half-Heusler LiZnAs; hybrid DFT (HSE06); calculated direct gap Eg^dir: 1.52 eV; D_calc: 4.68 g/cm^3; energy relative to competing phases: -118 meV/atom; vs measured: band gap 1.51 eV (300 K, optical absorption edge), density 4.58 g/cm³ (zincblende)
KSnP (P6₃mc, #186); HSEsol; calculated direct gap Eg^dir: 1.55 eV; D_calc: 3.64 g/cm^3; energy relative to competing phases: -60 meV/atom